Simulation summary

## GaAlSb₂ (P3m1, no. 156), -4.5% biaxial strain in the (11-20) plane
WC results
remark: doubtful: the gap is so narrow that the bands may be crossed or inverted
calculated energy gap: 0.0 eV

## Mg₂SSe (R3̄m, no. 166)
GGA-PBEsol results
calculated energy gap: 1.9 eV

## Ta₃VO₁₀ (Amm2, no. 38), +3% shear strain between [001] and [100]
GGA-PBEsol results
calculated energy gap: 1.9 eV

## K₂BiSbO₆ (R3, no. 146), -1.5% biaxial strain in the (10-10) plane
PBE0@PBE results
calculated energy gap: 3.6 eV

## MoSTe (R3m, no. 160)
HSEsol results
calculated energy gap: 0.7 eV

## SrHfO₃ (Cmcm, no. 63)
PBE0@PBE results
calculated energy gap: 6.5 eV
expt.: SrHfO3 (cubic perovskite, Pm-3m): band gap = 6.1 eV

## spinel MnCr₂O₄
HSEsol results
calculated energy gap: 3.6 eV
expt.: band gap = 2.5 eV (single crystal, 10 K, optical conductivity onset from reflectivity)

## In₃PAs₂ (I4̄m2, no. 119), +3% biaxial strain in the (001) plane, other dimensions held
LDA (VWN) results
calculated energy gap: 0.0 eV
expt.: unstrained In3PAs2 (alloy, F-43m): band gap = 0.7 eV (0 K, transmission edge and photoluminescence)

## Zn₃Sb₂ (Pn3̄m, no. 224), at 1.5 GPa
GGA-PBEsol results
calculated energy gap: 0.0 eV

## Ta₂RuN₃ (P6̄, no. 174), on the lattice of Ta2NbN3
optB88-vdW results
calculated energy gap: 0.0 eV

## AlSb, at 1.5 GPa
GW (G0W0@PBE) results
calculated energy gap: 1.6 eV
expt.: AlSb (F-43m) at ambient pressure: band gap = 1.63 eV (300 K)

## Nb₂O₅ (Cmmm, no. 65), -2.4% uniaxial strain along [100]
WC results
calculated energy gap: 1.4 eV
expt.: unstrained Nb2O5 (U3O8 type): band gap = 3.3 eV